Simulation summary

| Compound | Space group | System | Method | Theoretical smallest direct gap [eV] | experimental value |
|---|---|---|---|---|---|
| Y₂Cl₃ | C2/m, No. 12 | under biaxial strain of +3.6% in the (001) plane | HSE06@PBE | 1.356 | Y2Cl3 (C2/m): optical gap = 1.14 eV (at room temperature, from optical reflectance, on a pressed powder) |
| Pb2HfSnO6 | Pmm2 | -1% biaxial strain in the (010) plane | DFT (PBEsol) | 2.708 | - |
| Ge4ScBi3Te10 | Pm | +1.5% biaxial strain in the (001) plane, other dimensions held | DFT-LDA | 0.402 | - |
| Ga₂AlP₃ | Cc, No. 9 | +0.75% uniaxial deformation along [001] | PBE+D3 | 2.008 | - |
| zinc-blende GaAs | F-43m | -0.75% biaxial strain in the (001) plane | hybrid DFT (HSE06) | 1.079 | unstrained GaAs (ZnS type, F-43m): band gap = 1.35 eV (298 K) |
| ScAlN2 | R-3m | - | DFT-LDA | 1.459 | - |
| SiGe₂N₄ | P2₁/m, No. 11 | +3% (010) biaxial strain, out-of-plane dimension fixed | DFT (PBEsol) | 2.119 | - |
| LiBiHf2O6 | P4/mmm | - | hybrid DFT (HSE06) | 3.817 | - |
| Na2HfWO6 | C2 | - | HSE06@PBE | 5.365 | - |
| 2H-LiNbS₂ | P6₃/mmc, No. 194 | -3.6% uniaxial deformation along [11-20] | vdW-DF | 1.437 | - |
| zinc-blende SiC | - | - | hybrid DFT (HSE06) | 5.724 | smallest direct gap = 6.0 eV (cubic, 300 K) |
| vacancy-ordered double perovskite Cs₂SnCl₆ | - | - | HSE03 | 3.722 | band gap = 3.9 eV (vacancy-ordered double perovskite) |
| HfSi3O8 | P2 | - | DFT (PBE) | 4.759 | - |
| In3GaSe4 | P3m1 | +1% biaxial strain in the (10-10) plane | HSE06@PBE | 0.885 | - |
| ordered W₀.₅Mo₀.₅S₁.₅Te₀.₅ | P3m1, No. 156 | under biaxial strain of -3% in the (0001) plane | PBE+D3(BJ) | 0.993 | - |
| Ga2B3N3P2 | Cm | at 15 GPa | DFT (PBEsol) | 1.801 | - |